Calculated properties

| Crystal | Symmetry | System | experimental value | Theory | Remark | Result |
|---|---|---|---|---|---|---|
| cadmium mercury sulfide (Cd₂HgS₃) | I4/mmm | - | - | vdW-DF-C09 | doubtful: it includes the strain energy of another functional's geometry | enthalpy of formation -0.60 eV atom⁻¹ |
| Hg₃MgSTe₃ | R3m | - | - | MACE-MPA-0 (machine-learned potential) | without LO-TO splitting | highest phonon wavenumber at q = 0 (without LO–TO splitting) 250 cm^-1 |
| NaInPH | P63mc | - | - | r2SCAN-L | doubtful: it includes the strain energy of another functional's geometry | enthalpy of formation -0.35 eV atom⁻¹ |
| C₂₈H₁₈N₂O₂ | P2₁/c | - | highest zone-centre phonon 3376 cm⁻¹ (powder, infrared absorption in KBr) | rVV10 | without LO-TO splitting | highest phonon wavenumber at q = 0 (without LO–TO splitting) 3421 cm^-1 |
| tetragonal WO3 | P4/ncc | +3.6% uniaxial strain along [100] | unstrained WO3 (P21/c): smallest direct gap 3.5 eV (direct optical gap, photoelectrochemical) | optB88-vdW | - | calculated smallest direct gap 0.403 eV |
| Cs₂CdClI₃ | Immm | - | - | PET-OMat-S (machine-learned potential) | - | average volume per atom 45.8 Å³/atom |
| CaSnSeO6 | P312 | - | - | HSE06 | - | me* 0.45 m_e |
| BaLaFeTaO6 | I-4 | - | - | PBEsol | - | mean density of states in a window of roughly ±0.2 eV centred on EF 0.416 states/eV per atom; spin polarization near the Fermi level -100 %; maximum local spin moment 3.568 μB |